Computed values

HfTiN (Cmmm), -1% biaxial strain in the (100) plane; PBEsol; density of states within about 0.2 eV of the Fermi level 0.447 states/eV per atom; energy relative to the unstrained cell 4.804 meV/atom; mean in-plane stress, positive in tension -5.292 GPa
LiNbO2 (P63/mmc), +1% biaxial strain in the (0001) plane; WC (remark: without LO-TO splitting); top optical phonon 688 cm-1
HfZr3O8 (P2); PBE; energy of formation -3.5 eV/atom
tetragonal YAlN<sub>2</sub> (P4/mmm); PBE; elastic constant C13 98.41 GPa; elastic constant C33 331.8 GPa; elastic constant C44 143.8 GPa
orthorhombic ZnGeN<sub>2</sub>; PBE+D3(BJ); calculated smallest direct gap 1.914 eV; vs experimental value: band gap 3.2 eV
rhombohedral InBiSeTe<sub>2</sub> (R3m); rVV10; density 6.723 g/cm³; mean distance to the nearest neighbour 3.022 Å; lattice constant a 4.336 Å; lattice constant c 29.94 Å; mean distance from the Bi site to its 6 nearest neighbours 3.128 Å
tetragonal BaZnNF (P4/nmm); PBEsol+D3; hole mass (harmonic mean over directions) 0.818 m_e
hexagonal Hf<sub>2</sub>Cr<sub>3</sub>Si (P6<sub>3</sub>/mmc); PBE; lattice constant a 4.979 Å; lattice constant c 8.263 Å
monoclinic InSbS<sub>3</sub> (C2/m); PBEsol; hole mass (harmonic mean over directions) 0.695 m_e
Ti2TaVSi4 (Pmmm), +1.5% uniaxial strain along [010]; PBEsol; density of states within about 0.2 eV of the Fermi level 0.529 states/eV per atom; energy relative to the unstrained cell 1.488 meV/atom; uniaxial stress, positive in tension 2.062 GPa
tetragonal Ba<sub>2</sub>YTaO<sub>6</sub> (P4/mmm), -1% [110] uniaxial strain; CHGNet 0.3.0 (machine-learned potential); volume 16 Å³/atom
α-Sr3P2O8 (R-3m), +2% uniaxial strain along [11-20]; r2SCAN; mean transverse strain -0.516 %
orthorhombic TaWMo<sub>2</sub>S<sub>8</sub> (Pmm2), +3.6% [100] uniaxial strain; PBE; calculated band gap 0.0 eV
wurtzite GaN (P6<sub>3</sub>mc); PBEsol (remark: without LO-TO splitting); top optical phonon 680 cm-1; vs experimental value: highest zone-centre phonon 692 cm⁻¹ (300 K, inelastic x-ray scattering)
SiGeO4 (P21/c); PBE; static permittivity 14
cubic Ga<sub>4</sub>C (P-43m), 4 GPa; LDA+SOC; density of states within about 0.2 eV of the Fermi level 0.310 states/eV per atom
calcite LuBO<sub>3</sub> (R-3c), (0001)-plane biaxial strain: +1%; PBEsol; mean electron mass 0.45 m_e
HfZrN2 (P-6m2), +0.5% uniaxial strain along [1-100]; LAK; density of states within about 0.2 eV of the Fermi level 0.255 states/eV per atom; energy relative to the unstrained cell 0.385 meV/atom; uniaxial stress, positive in tension 2.241 GPa
cubic AuCdSb (F-43m); PET-OMat-S (machine-learned potential); volume 25 Å³/atom
tetragonal SnO<sub>2</sub> (P4<sub>2</sub>/nmc); PBE; energy of formation -1.3 eV/atom; vs experimental value: SnO2 (rutile, P42/mnm): formation enthalpy -138.8 kcal/mol
monoclinic YInGa<sub>2</sub>Al<sub>2</sub>P<sub>6</sub> (Cm); PBE; calculated band gap 1.3 eV
AgCuAl (C2/m); EAM (force field) (remark: doubtful: it relaxed to a cell whose proportions differ from the given one's by over 8%; without LO-TO splitting); top optical phonon 272 cm-1
trigonal CuAlTe<sub>2</sub> (P3m1); PBE; calculated band gap 0.0 eV; vs experimental value: CuAlTe2 (I-42d): band gap 2.06 eV
monoclinic HfZrTiSiO<sub>8</sub> (P2), +2% biaxial (100) strain at constant perpendicular cell length; LDA; calculated smallest direct gap 2.618 eV